DFT results

Calculations on ordered W$_{0.25}$Mo$_{0.75}$N in Imm2, #44 (uniaxial strain ∥ [001]: -3.6%) with PET-MAD-S 1.6 (machine-learned potential) yield a volume per atom of 10 Å3/atom.

Calculations on SrFeNO2 in P4/mmm with PBE yield a volume per atom of 12 Å3/atom.

With r2SCAN, we obtain for Sr$_2$ZrRuO$_6$ in I4/m, #87 (+2.4% equibiaxial strain in (001)) a volume per atom of 13 Å3/atom.

Calculations on SnSi2C3 in Cm (-0.75% biaxial strain in the (001) plane) with PBE yield a volume per atom of 12 Å3/atom.

With PBEsol, we obtain for InAgRb₂Cl₆ double perovskite in Fm3̄m, #225 a volume per atom of 27 Å3/atom.

With PBE, we obtain for SbGa$_4$AlN$_6$ in P3m1, #156 a volume per atom of 13 Å3/atom.

With PBE+D3(BJ), we obtain for 1T-TiSe$_2$ (-2.4% equibiaxial strain in (0001)) a volume per atom of 20 Å3/atom. When unstrained TiSe2 (P-3m1) is measured, the volume is 21.60 Å³/atom (diffraction).

Calculations on RhCu3 in Cmme with PET-OMat-S (machine-learned potential) yield a volume per atom of 13 Å3/atom.

Calculations on LiH$_2$N in P4$_2$/ncm, #138 with vdW-DF-C09 yield a volume per atom of 7 Å3/atom. In experiments on LiH2N (I-4), the volume is 8.15 Å³/atom (diffraction).

With MACE-MPA-0 (machine-learned potential), we obtain for NaLaSn$_2$O$_6$ in Fm$\bar{3}$m, #225 (pressurized to 12 GPa) a volume per atom of 13 Å3/atom.

With PBE, we obtain for TiNbVN$_3$ in P3m1, #156 a volume per atom of 10 Å3/atom.

Calculations on 4H-Ge in P63/mmc (-1% biaxial strain in the (0001) plane) with Tersoff (force field) yield a volume per atom of 22 Å3/atom. As measured, unstrained Ge (Fd-3m) has a volume of 22.63 Å³/atom (diffraction).

Calculations on Ta$_2$TiMoS$_8$ in Pmm2, #25 with LDA yield a volume per atom of 18 Å3/atom.

With rVV10, we obtain for Sn$_3$Si$_4$C$_3$Ge$_4$ in R3m, #160 a volume per atom of 19 Å3/atom.

Calculations on WMoS$_2$Se$_2$ in P3m1, #156 (-2% equibiaxial strain in (0001)) with PET-OMat-S+D3(BJ) (machine-learned potential) yield a volume per atom of 18 Å3/atom.

Calculations on Bi in C2/m with LDA (remark: doubtful: this method may have relaxed the cell to another structure than the given one) yield a volume per atom of 32 Å3/atom. When Bi (R-3m) is measured, the volume is 35.38 Å³/atom (diffraction).